First-principles data

| Crystal | Space group | Case | Theory | Remark | Result | experimental value |
|---|---|---|---|---|---|---|
| monoclinic Bi4Fe3ScO12 | C2, #5 | - | r2SCAN | - | modulus of rigidity (G) 61 GPa; Young's modulus 155 GPa | - |
| α-Hf2O(PO4)2 | - | - | r2SCAN | - | computed energy gap 5.58 eV | - |
| cubic Ba2NiReO6 | Fm-3m, #225 | - | r²SCAN, at 300 K with vibrations | - | V(300 K) from r2SCAN with phonon contributions 13.21 Å3/atom | - |
| spinel CdIn2O4 | Fd-3m | - | HSE06 | - | computed minimum direct band gap 2.61 eV; bandgap calculated with spin–orbit coupling (SOC) 2.53 eV | - |
| monoclinic Ti3SnO8 | P2, #3 | - | G0W0 with spin-orbit coupling | - | computed energy gap 4.16 eV | - |
| tetragonal Cu4Zn3Ga | P4/mmm, #123 | - | r2SCAN | - | middle principal plasma frequency normalised by the highest 1; solar absorptivity of a planar surface 23 %; daylight transmittance at a film thickness of 10 nm 31 %; localized surface plasmon resonance quality factor −ε_1/ε_2 at 633 nm 0.35; spectral reflectance at 633 nm 48 %; 633 nm reflectivity contrast between light polarizations 0 points | - |
| cubic ordered Mg0.75Zn0.25S | P-43m, #215 | - | r2SCAN | - | highest principal lattice thermal conductivity (LTC) at 300 K from an r2SCAN phonon BTE calculation 17.72 W/m·K; lattice thermal conductivity enhancement on isotopic purification at 300 K (r2SCAN) 5.3 % | - |
| NaAlTe2 | I4/mcm | - | ensemble Monte Carlo (on r²SCAN's valleys corrected by HSE06) | with the atoms held under strain | electron drift velocity reduction from E_peak to 2E_peak 23 %; peak electron drift velocity 0.97 10⁷ cm/s; E-field to attain 90% of max. electron velocity 59 kV/cm; electron mobility parallel to the electric field (Monte Carlo) 150 cm²/(V s); electric field at peak electron drift velocity 78 kV/cm; average energy per electron in an electric field of 100 kV/cm 0.364 eV | - |
| Cd4Te2SeS | I-42m | - | r²SCAN+rVV10 | - | computed minimum direct band gap 0.93 eV | - |
| rocksalt MgS | - | - | Boltzmann equation in r²SCAN | - | r2SCAN BTE coherent share of κ_lat at 300 K 1.19 %; max-to-min anisotropy ratio of the phonon thermal conductivity at 300 K from r²SCAN BTE calculations 1.00; 300 K lattice thermal conductivity (LTC) in the lowest-κ direction from r2SCAN Boltzmann transport calculations 17.02 W/m·K; mean relative phonon linewidth at 300 K (BTE, r2SCAN) 1.33 %; mean phonon thermal conductivity at 300 K calculated with the r2SCAN functional 17.0 W/m·K | - |
| BeSnSb2 | I-42d | temperature: 900, bands: hse06, carriers: holes, doping: 19 | perturbation theory (r²SCAN) | - | high-frequency dielectric constant used as input to AMSET 14.0 | - |
| trigonal ZnGeTeO6 (0001) surface | P312, #149 | - | r²SCAN+rVV10 | - | ionization potential (IP) 7.92 eV | - |
| rhombohedral MoSeS (0001) surface | R3m, #160 | - | r²SCAN+D4 | - | γ_surf 0.16 J/m2 | - |
| hexagonal Al2BP3O12 | P63/m, #176 | - | r²SCANh | - | low-frequency dielectric constant 5.7 | - |
| trigonal BiAlTeO6 | P-31c, #163 | - | r²SCAN+rVV10 | - | computed energy gap 2.96 eV | - |
| orthorhombic MnCoGe | - | - | G0W0 from PBEsol | - | PBEsol+G0W0 quasiparticle lifetime of electrons 2 eV above the Fermi level 3.2 fs; electron λ_inel (2 eV, G₀W₀ on PBEsol) 1.0 nm; electron λ_inel (5 eV, G₀W₀ on PBEsol) 0.8 nm; hole lifetime at 2 eV (G0W0 on PBEsol) 3.3 fs; inelastic mean free path λ_h for holes at 2 eV from one-shot GW with a PBEsol starting point 0.3 nm; majority-to-minority electron IMFP ratio λ↑/λ↓ at 2 eV from G₀W₀ with a PBEsol starting point 8.3 | - |
| tetragonal SrPb2SnTe4 | P4/mmm, #123 | - | r²SCAN+rVV10 | - | total magnetic moment per atom 0.00 μ_B/atom | - |
| orthorhombic Bi2TeSe2 | Pnma, #62 | - | r²SCAN+rVV10 | - | E_f -0.34 eV per atom | Bi2TeSe2 (R-3m): formation enthalpy -128 kJ/mol |
| monoclinic Sc2Si2O7 | P21/m, #11 | - | Boltzmann equation in r²SCAN | - | r2SCAN BTE coherent share of κ_lat at 300 K 15.03 %; max-to-min anisotropy ratio of the phonon thermal conductivity at 300 K from r²SCAN BTE calculations 1.20; 300 K lattice thermal conductivity (LTC) in the lowest-κ direction from r2SCAN Boltzmann transport calculations 4.23 W/m·K; mean relative phonon linewidth at 300 K (BTE, r2SCAN) 3.19 %; average lattice thermal conductivity at 300 K from the Boltzmann transport equation with r2SCAN 4.68 W/m·K; average lattice thermal conductivity at 300 K for a grain size of 20 nm (r2SCAN) 2.56 W/m·K | Sc2Si2O7 (C2/m): thermal conductivity 9.3 W/(m K) (polycrystal, 295 K, steady-state thermoreflectance) |
| hexagonal Nb4H3Se2S6 | P63/mmc, #194 | - | optB88-vdW | - | computed energy gap 0.00 eV | - |
| hexagonal Hf2RuAl3 | P63/mmc, #194 | - | PBEsol | - | density 9.06 g/cm^3; formation energy ΔE_cp relative to the most competing phases -16 meV/atom; Fermi-level density of states 0.80 per eV per atom | - |
| monoclinic Ba4SI3 | P2/c, #13 | - | PBEsol | - | average volume per atom 37.8 Å3/atom | - |
| tetragonal YOF | - | - | r2SCAN | - | bulk modulus B 136 GPa | - |
| Hf3ZnN | Cmcm | (011) surface | r2SCAN | - | workfunction 3.72 eV | - |